Simulation summary

r2SCAN meta-GGA run on Ho3CuGeS7 (P63, hexagonal) finished: r2SCAN high-frequency relative permittivity = 7.10
r2SCAN meta-GGA run on Mg6VO8(1 1 0) surface (Fm-3m, cubic) finished: surface formation energy = 2.26 J/m2
r2SCAN meta-GGA run on CaMgZnAs2 (P21/m, monoclinic), no spin finished: V/N = 22.0 Å^3/atom
the RPA on a second structure type (on r2SCAN's orbitals) run on CoScTe (F-43m) finished: RPA relative energy of the ZrBeSi-type structure = 277 meV per atom, absolute energy difference with respect to the ZrBeSi-type polymorph in the random-phase approximation = 277 meV per atom
r2SCAN meta-GGA run on Ba3Ta4O12(11-20) surface (P-6m2, hexagonal) finished: surface formation energy = 0.99 J/m2
r2SCAN meta-GGA run on argyrodite Li6O(PO4)Br(1 1 0) surface finished: ionization energy = 6.07 eV
derived from r2SCAN and from AFQMC on cohesion (with the RPA's size correction) run on chalcopyrite MgGeP2 finished: AFQMC cohesive energy density = 0.1615 eV/Å³
r2SCAN+rVV10 run on InOOH-type ScO(OH), (0 1 0) face finished: surface formation energy = 0.90 J/m2
the Wannier-Mott model (on r2SCAN's masses and permittivity) run on Al2SiTe (I-42d, tetragonal) (remark: by the Wannier-Mott model) finished: computed binding energy of the exciton associated with the optical gap = 0.02 eV
r2SCAN meta-GGA run on usovite (Ba2CaMgAl2F14) finished: net magnetization = 0.00 μB per atom
r2SCAN meta-GGA run on Mn2CoSn (Imm2) finished: B_0 = 101 GPa
derived from the RPA on a second structure type (on r2SCAN's orbitals) run on MgPdTe (F-43m, cubic) finished: absolute energy difference with respect to the ZrBeSi-type polymorph in the random-phase approximation = 288 meV per atom
r2SCAN meta-GGA run on pyrochlore La2Hf2O7(1 1 1) surface (Fd-3m, cubic) (remark: may be polar) finished: surface formation energy = 1.56 J/m2
r2SCAN meta-GGA run on Al8SbAs7 (F-43m, cubic) finished: density = 3.78 g/cc, decomposition energy (negative if stable) = 20 meV per atom, cohesion energy = 3.77 eV/atom
r2SCAN+rVV10 run on SnP2S6 (R3, rhombohedral) finished: shear elastic modulus = 17 GPa, modulus of elasticity = 42 GPa
r2SCAN meta-GGA run on Fe3Rh4Ge (P4/mmm, tetragonal) finished: V/N = 13.3 Å^3/atom
r2SCAN+rVV10 run on GeAs2Te4 (R-3m, rhombohedral), no spin finished: V/N = 28.0 Å^3/atom
AFQMC on cohesion (with the RPA's size correction) run on BaCd2P2 (P-3m1, trigonal) finished: AFQMC atomization energy per atom = 2.952 eV/atom, correlation share of E_coh = 50 %
r2SCAN+rVV10 run on rock-salt TbTe finished: V/N = 29.0 Å^3/atom; vs measured: volume 28.89 Å³/atom (diffraction)
r2SCAN meta-GGA run on Zn2TeO5 (C2/c, monoclinic) finished: shear elastic modulus = 46 GPa, modulus of elasticity = 125 GPa
r2SCAN meta-GGA run on kusachiite (Bi2CuO4) finished: formation enthalpy = -1.16 eV/atom
the RPA on the bulk modulus (on r2SCAN's orbitals) run on HfNiSi (Pnma, orthorhombic) finished: B_0 (RPA) = 182 GPa
r2SCAN+rVV10 run on Sr3Ga2O6 (I4/mmm, tetragonal) finished: B_0 = 130 GPa
r2SCAN+DMFT at 600 K with a fixed double counting run on W3Mn3C (Fd-3m) finished: spectral weight on magnetic ions normalised to the total at the poorer edge of the DMFT energy gap, assigned 0 if there is no gap or a broad band sets it = 0.00 %